Q: What does r2SCAN meta-GGA give for LiCr2F6 [C2/c]?
A: The volume is 11.0 Å³/atom.

Task: estimate the r²SCAN+rVV10 result for GdBi3O4Cl4 [Pmm2].
Answer: bulk modulus 61 GPa

Task: estimate the r2SCAN meta-GGA result for ScHfOs2Ir6 [Amm2] (no spin).
Answer: density 19.42 g/cm³, cohesive energy 7.32 eV/atom and states at Fermi level 0.943 per eV per atom

Q: What does r²SCAN+rVV10 give for FeIBrF [P-4m2]?
A: The net magnetic moment is 0.00 μB/atom.

Q: What does r2SCAN meta-GGA give for Ni2B [Fddd]?
A: The density is 8.31 g/cm³, the energy above competing phases is 24 meV/atom, the cohesive energy is 5.43 eV/atom and the states at Fermi level is 0.62 per eV per atom.
In the lab, Ni2B (I4/mcm) shows a density of 8.03 g/cm³ (X-ray).

Q: What does PBEsol, harmonic give for UAsN [P4/nmm]?
A: The lowest optical phonon at Γ (negative if imaginary) by PBEsol is 82 cm⁻¹, the highest phonon at Γ without the LO shift by PBEsol is 491 cm⁻¹, the lowest phonon among the waves that double the cell (negative if imaginary) by PBEsol is 44 cm⁻¹, the most imaginary phonon (negative, or 0 if there is none) by PBEsol is 0 cm⁻¹, the top of the phonon spectrum by PBEsol is 553 cm⁻¹ and the mean phonon frequency by PBEsol is 225 cm⁻¹.

Task: estimate the DFT (PBE) result for rock-salt DyS.
Answer: volume 21.0 Å³/atom

Q: What does r2SCAN meta-GGA give for B-type Sm2O3 (remark: 4f levels left out)?
A: The calculated band gap is 4.27 eV.
As measured, Sm2O3 (B-form, C2/m) has an optical gap of 5.04 eV (film, 298 K, UV absorption edge).

Task: estimate the HSE06 hybrid DFT result for LiTlBe2S4 [I-4].
Answer: calculated least direct gap 2.47 eV

Task: estimate the DFT (PBE) result for LuCo3Ge2 [P6/mmm].
Answer: volume 14.4 Å³/atom

Q: What does r2SCAN meta-GGA give for Ba2NbN3 [Cmc21]?
A: The density is 5.37 g/cm³, the energy above competing phases is 40 meV/atom and the cohesive energy is 5.36 eV/atom.

Task: estimate the r²SCAN+D4 result for emplectite BiCuS2.
Answer: formation energy -0.37 eV/atom
Experiment gives it a formation enthalpy of -138.2 kJ/mol (298 K, EMF).

Q: What does DFT (PBE) give for Sr2Si [P-62m]?
A: The formation energy is -0.33 eV/atom.
Experiment gives Sr2Si (Pnma) a formation enthalpy of -119.1 kJ/mol (powder, 298 K, Knudsen effusion mass spectrometry and weight loss).

Q: What does optB86b-vdW give for NBrCl4 [R3m]?
A: The volume is 25.0 Å³/atom.

Task: estimate the r²SCAN+D4 result for N2S5O7 [P1] (nonmagnetic calculation).
Answer: formation energy -0.56 eV/atom

Q: What does r2SCAN meta-GGA give for TiVC2 [R-3m]?
A: The bulk modulus is 293 GPa.

Q: What does r2SCAN meta-GGA give for B2 RbF?
A: The shear modulus is 18 GPa and the Young's modulus is 46 GPa.
In the lab, RbF (NaCl structure, Fm-3m) shows a Young's modulus of 33.35 GPa (polycrystal, 298 K, Voigt-Reuss-Hill average of single-crystal constants, from single-crystal elastic constants). In the lab, RbF (rock salt, Fm-3m) shows a shear modulus of 12.84 GPa (295 K, Hill average of single-crystal constants, ultrasonic pulse).

Q: What does r²SCAN+rVV10 give for Cs3Gd2Cl9 [P-3m1] (remark: the magnetic order is undecided)?
A: The net magnetic moment is 0.00 μB/atom.

Task: estimate the r2SCAN meta-GGA result for PrB2O4Cl [P-1] (remark: 4f levels left out).
Answer: calculated band gap 5.75 eV

Task: estimate the r2SCAN meta-GGA result for CaLaCo4Zn6 [Cmmm].
Answer: volume 16.0 Å³/atom

Q: What does r²SCAN+U give for Tl2GeMoF6 [Fm-3m]?
A: The magnetisation is 0.00 T.

Q: What does r²SCAN+rVV10 give for PdGeO3 [Pmma]?
A: The density is 6.09 g/cm³, the energy above competing phases is 174 meV/atom and the cohesive energy is 4.62 eV/atom.

Q: What does r²SCAN+U give for Cu2MnO4 [Imma]?
A: The density is 5.79 g/cm³, the energy above competing phases is 17 meV/atom and the states at Fermi level is 0.15 per eV per atom.

Task: estimate the r²SCAN+rVV10 result for RbGaS3 [P21/c].
Answer: formation energy -0.96 eV/atom